WNb3TiC5 [R3m, rhombohedral] was studied in PET-MAD-S 1.6 (machine-learned potential), where its elastic stiffness constant C44 equals 194.2 GPa, its Hill-averaged Poisson ratio equals 0.262, its longitudinal wave speed cL in a polycrystal equals 7.302 km/s, its transverse sound velocity vt of the polycrystalline aggregate equals 4.149 km/s and its Debye temperature ΘD from the average sound velocity equals 619.5 K.

Within SevenNet-0 (machine-learned potential), Fe2HfBaSi2 [P4mm, tetragonal] is found to have an elastic stiffness constant C44 of 26.27 GPa.

Within r2SCAN meta-GGA, rock-salt BiSc [Fm-3m, cubic] is found to have an elastic stiffness constant C44 of 25.93 GPa, a Hill-averaged Poisson ratio of 0.260, a longitudinal wave speed cL in a polycrystal of 3.804 km/s, a transverse sound velocity vt of the polycrystalline aggregate of 2.168 km/s and a Debye temperature ΘD from the average sound velocity of 238.6 K.

BiLiCs2Br6 [P4/mmm, tetragonal] was studied in SevenNet-0 (machine-learned potential), where its elastic stiffness constant C44 equals 4.99 GPa, its Hill-averaged Poisson ratio equals 0.331, its longitudinal wave speed cL in a polycrystal equals 2.560 km/s, its transverse sound velocity vt of the polycrystalline aggregate equals 1.288 km/s and its Debye temperature ΘD from the average sound velocity equals 127.4 K.

NbMoN2 [P-3m1] was studied in PET-OMAD-S (machine-learned potential), where its elastic stiffness constant C44 equals 254.1 GPa.

Ni4CoSi10 [I4/mmm, tetragonal] was studied in PET-OMat-S (machine-learned potential), where its elastic stiffness constant C44 equals 56.82 GPa, its Hill-averaged Poisson ratio equals 0.360, its longitudinal wave speed cL in a polycrystal equals 6.484 km/s, its transverse sound velocity vt of the polycrystalline aggregate equals 3.031 km/s and its Debye temperature ΘD from the average sound velocity equals 430.5 K.

Within PET-MAD-S 1.6+D3(BJ) (machine-learned potential), Ga3InS4 [P3m1, trigonal] is found to have an elastic stiffness constant C44 of 11.01 GPa and a Hill-averaged Poisson ratio of 0.261.

ZnPtZr2 [P4mm, tetragonal] was studied in MACE-MPA-0 (machine-learned potential), where its elastic stiffness constant C44 equals 54.97 GPa, its Hill-averaged Poisson ratio equals 0.360, its longitudinal wave speed cL in a polycrystal equals 4.254 km/s, its transverse sound velocity vt of the polycrystalline aggregate equals 1.989 km/s and its Debye temperature ΘD from the average sound velocity equals 251.1 K.

Al3ZnNi4 [P4/mmm, tetragonal] was studied in PET-OMat-S (machine-learned potential), where its elastic stiffness constant C44 equals 113.9 GPa.

Within GFN1-xTB (tight binding), AlGa7P2As6 [R3, rhombohedral] is found to have an elastic stiffness constant C44 of 36.06 GPa, a Hill-averaged Poisson ratio of 0.248, a calculated Vickers hardness (empirical relation) of 5.309 GPa, a longitudinal wave speed cL in a polycrystal of 4.593 km/s, a transverse sound velocity vt of the polycrystalline aggregate of 2.658 km/s and a Debye temperature ΘD from the average sound velocity of 316.3 K.

Within SevenNet-l3i5 (machine-learned potential), AlFeLa2O6 [P4/mmm, tetragonal] is found to have an elastic stiffness constant C44 of 99.72 GPa.

Within PET-OMAD-S (machine-learned potential), Zr3Si3N8 [R3] is found to have an elastic stiffness constant C44 of 71.77 GPa, a Hill-averaged Poisson ratio of 0.300, a longitudinal wave speed cL in a polycrystal of 7.276 km/s, a transverse sound velocity vt of the polycrystalline aggregate of 3.887 km/s and a Debye temperature ΘD from the average sound velocity of 570.7 K.

Within DFT (PBE), rock-salt HfN [Fm-3m, cubic] is found to have an elastic stiffness constant C44 of 127.4 GPa, a Hill-averaged Poisson ratio of 0.247, a longitudinal wave speed cL in a polycrystal of 5.946 km/s, a transverse sound velocity vt of the polycrystalline aggregate of 3.445 km/s and a Debye temperature ΘD from the average sound velocity of 503.3 K. Experiment gives it a C44 of 150 GPa (295 K, neutron scattering), a Poisson's ratio of 0.25 (cubic) and a Debye temperature of 291 K (NaCl type, 298 K, diffraction, X-ray Debye-Waller factors).

Ag2Mg3S4 [P-43m, cubic] was studied in PBE+D3(BJ), where its elastic stiffness constant C44 equals 10.63 GPa, its Hill-averaged Poisson ratio equals 0.399, its longitudinal wave speed cL in a polycrystal equals 4.482 km/s, its transverse sound velocity vt of the polycrystalline aggregate equals 1.840 km/s and its Debye temperature ΘD from the average sound velocity equals 220.2 K.

Within PET-MAD-S 1.6 (machine-learned potential), Li8GeO6 [P63cm, hexagonal] is found to have an elastic stiffness constant C44 of 62.61 GPa, a Hill-averaged Poisson ratio of 0.219, a longitudinal wave speed cL in a polycrystal of 7.625 km/s, a transverse sound velocity vt of the polycrystalline aggregate of 4.574 km/s and a Debye temperature ΘD from the average sound velocity of 718.7 K.

Within r2SCAN meta-GGA, HfPbO3 [Pm-3m, cubic] (using the PbTiO3 cell parameters) is found to have an elastic stiffness constant C44 of 89.11 GPa, a Hill-averaged Poisson ratio of 0.318, a longitudinal wave speed cL in a polycrystal of 6.465 km/s, a transverse sound velocity vt of the polycrystalline aggregate of 3.338 km/s and a Debye temperature ΘD from the average sound velocity of 482.9 K.

Within DFT (PBE), Al [Fm-3m] is found to have an elastic stiffness constant C44 of 30.73 GPa, a Hill-averaged Poisson ratio of 0.342, a longitudinal wave speed cL in a polycrystal of 6.520 km/s, a transverse sound velocity vt of the polycrystalline aggregate of 3.199 km/s and a Debye temperature ΘD from the average sound velocity of 420.4 K. Experimentally, it has a C44 of 28 GPa (single crystal, 300 K), a Poisson's ratio of 0.35 (refined aluminium), a longitudinal speed of sound of 6.35 km/s (commercial-purity 2S-O), a transverse speed of sound of 3140 m/s and a Debye temperature of 428 K (referred to 0 K).

Within MACE-MPA-0+D3(BJ) (machine-learned potential), TiSnS4 [P3m1] is found to have an elastic stiffness constant C44 of 11.19 GPa and a Hill-averaged Poisson ratio of 0.263.

Within DFT (PBEsol), Al3NPAs [P3m1, trigonal] is found to have an elastic stiffness constant C44 of 36.82 GPa, a Hill-averaged Poisson ratio of 0.323, a calculated Vickers hardness (empirical relation) of 5.734 GPa, a longitudinal wave speed cL in a polycrystal of 6.779 km/s, a transverse sound velocity vt of the polycrystalline aggregate of 3.469 km/s and a Debye temperature ΘD from the average sound velocity of 444.7 K.

Within WC, Pt [Fm-3m] is found to have an elastic stiffness constant C44 of 81.64 GPa, a Hill-averaged Poisson ratio of 0.389, a longitudinal wave speed cL in a polycrystal of 4.143 km/s, a transverse sound velocity vt of the polycrystalline aggregate of 1.769 km/s and a Debye temperature ΘD from the average sound velocity of 240.3 K. Experimentally, it has a C44 of 73.4 GPa (single crystal, 300 K, inelastic X-ray scattering), a Poisson's ratio of 0.377 (293 K), a longitudinal speed of sound of 3.96 km/s (298 K), a transverse speed of sound of 1730 m/s (293 K) and a Debye temperature of 225 K.

Within PBE+D3(BJ), Ge2S3Se [P3m1, trigonal] (using the Sn2S3Se cell parameters) is found to have an elastic stiffness constant C44 of 9.53 GPa and a Hill-averaged Poisson ratio of 0.148.

NiBa2B6O12 [R-3, rhombohedral] was studied in PET-OMat-S (machine-learned potential), where its elastic stiffness constant C44 equals 19.35 GPa, its Hill-averaged Poisson ratio equals 0.262, its longitudinal wave speed cL in a polycrystal equals 5.246 km/s, its transverse sound velocity vt of the polycrystalline aggregate equals 2.979 km/s and its Debye temperature ΘD from the average sound velocity equals 432.8 K.

Within r²SCAN+rVV10, Bi5SbSe3Te3 [P3m1] is found to have an elastic stiffness constant C44 of 23.68 GPa and a Hill-averaged Poisson ratio of 0.250.

Within PET-OMat-S (machine-learned potential), InLiCs2Cl6 [P4/mmm, tetragonal] is found to have an elastic stiffness constant C44 of 9.19 GPa.

Within MACE-MPA-0 (machine-learned potential), B2AsSb [P-4m2, tetragonal] is found to have an elastic stiffness constant C44 of 72.74 GPa, a Hill-averaged Poisson ratio of 0.310, a calculated Vickers hardness (empirical relation) of 8.467 GPa, a longitudinal wave speed cL in a polycrystal of 6.000 km/s, a transverse sound velocity vt of the polycrystalline aggregate of 3.147 km/s and a Debye temperature ΘD from the average sound velocity of 415.8 K.

Within GFN1-xTB (tight binding), CSi3 [P-4m2, tetragonal] is found to have an elastic stiffness constant C44 of 89.36 GPa.

Within r2SCAN meta-GGA, Cu [Fm-3m] is found to have an elastic stiffness constant C44 of 91.29 GPa. In the lab, it shows a C44 of 75.4 GPa (cubic, single crystal, 298 K).

Within PET-OMAD-S (machine-learned potential), In5PAs4 [R3m] is found to have an elastic stiffness constant C44 of 22.32 GPa, a Hill-averaged Poisson ratio of 0.297, a calculated Vickers hardness (empirical relation) of 3.911 GPa, a longitudinal wave speed cL in a polycrystal of 4.067 km/s, a transverse sound velocity vt of the polycrystalline aggregate of 2.184 km/s and a Debye temperature ΘD from the average sound velocity of 240.1 K.

Ge3Si7 [R3m, rhombohedral] was studied in Tersoff (force field), where its elastic stiffness constant C44 equals 48.71 GPa, its Hill-averaged Poisson ratio equals 0.249, its calculated Vickers hardness (empirical relation) equals 8.267 GPa, its longitudinal wave speed cL in a polycrystal equals 7.029 km/s, its transverse sound velocity vt of the polycrystalline aggregate equals 4.064 km/s and its Debye temperature ΘD from the average sound velocity equals 488.6 K.

MgGaAlSe4 [R3m, rhombohedral] was studied in DFT (PBE), where its elastic stiffness constant C44 equals 10.46 GPa, its Hill-averaged Poisson ratio equals 0.299, its longitudinal wave speed cL in a polycrystal equals 3.640 km/s, its transverse sound velocity vt of the polycrystalline aggregate equals 1.947 km/s and its Debye temperature ΘD from the average sound velocity equals 222.4 K.

CuAu-I ordered GaInAs2 was studied in PET-OMAD-S (machine-learned potential), where its elastic stiffness constant C44 equals 37.69 GPa, its Hill-averaged Poisson ratio equals 0.286, its calculated Vickers hardness (empirical relation) equals 4.354 GPa, its longitudinal wave speed cL in a polycrystal equals 4.196 km/s, its transverse sound velocity vt of the polycrystalline aggregate equals 2.298 km/s and its Debye temperature ΘD from the average sound velocity equals 259.4 K.

AlGaAsSb [P3m1, trigonal] was studied in DFT (PBE) (remark: doubtful), where its elastic stiffness constant C44 equals 26.04 GPa, its Hill-averaged Poisson ratio equals 0.265, its calculated Vickers hardness (empirical relation) equals 4.390 GPa, its longitudinal wave speed cL in a polycrystal equals 4.493 km/s, its transverse sound velocity vt of the polycrystalline aggregate equals 2.539 km/s and its Debye temperature ΘD from the average sound velocity equals 280.2 K.